When MgSnN2 [P3m1] is calculated with PBE, the average volume per atom is 14 Å³ per atom.
We ran MACE-MPA-0 (machine-learned potential) on LiTaO3 [C2/m] and found that its average volume per atom is 13 Å³ per atom. As measured, LiTaO3 (R3c) has a volume of 10.56 Å³/atom (diffraction).